DFT results

r2SCAN predicts that In2Ge2ScGaS6 (#5) has a wavenumber of the lowest-lying optical phonon at the Brillouin zone centre (negative if imaginary) of -141.6 cm-1.

AM05 predicts that CuSrO6I (#149) ([1-100] axis strained uniaxially by +1.5%) (remark: doubtful) has a total energy per atom referenced to zero strain of 0.029 meV per atom and a uniaxial stress σ (positive in tension) of 0.607 GPa.

r2SCAN gives barium monosilicide (#62) a mean atomic volume of 31.3 Å³/atom. Experimentally, BaSi (Cmcm) has a volume of 30.97 Å³/atom (diffraction).

HSE06 gives Ga2CuAgTe3S (#8) (biaxially strained by -1.5% in the (001) plane) a theoretical band gap E_g of 0.68 eV.

LDA predicts that AlB2N3 (#119) (+2.25% biaxial strain in (110), no Poisson relaxation) has a theoretical lowest direct band-gap energy E_dir of 3.525 eV.

DD-r²SCANH predicts that HgCaO2 (#166) ([11-20] axis strained by +4.5%, remaining dimensions unchanged) has a theoretical band gap E_g of 4.75 eV.

HSE06 gives VP (Cmcm) a ΔH_f of -0.75 eV atom⁻¹. When VP (P63/mmc) is measured, the formation enthalpy is -255.2 kJ/mol (298 K).

PBEsol gives Ga2PN (#123) an average DOS within approximately ±0.4 eV of the Fermi level of 0.391 states/eV per atom and an ω_max(Γ) of the simulation cell of 401.9 cm-1.